TiFe3B4 [Pm], on the lattice of MnFe3B4 by GGA-PBE → net magnetic moment 0.22 μB/atom
cubic Laves phase LaMg2 by r²SCAN → density of states within about 0.2 eV of the Fermi level 0.784 states/eV per atom, melting point 1099 K; vs experiment: melting point = 1048 K
Al8C3Sn3 [C2/m], at 7.5 GPa by LDA → density of states within about 0.4 eV of the Fermi level 0.255 states/eV per atom
CsFeS2 [Immm], +1.5% uniaxial strain along [010] by r²SCAN → lattice constant a 5.459 Å, lattice constant b 7.307 Å, lattice constant c 12.01 Å, density 3.505 g/cm³, mean distance to the nearest neighbour 2.549 Å, shortest distance from S to its first shell of neighbours 2.229 Å; vs experiment: CsFeS2 (Immm): a = 5.42, b = 7.13, c = 11.92 Å (diffraction, on the paper's own axes); unstrained CsFeS2 (Immm): density = 3.64 g/cm³ (X-ray density, X-ray diffraction)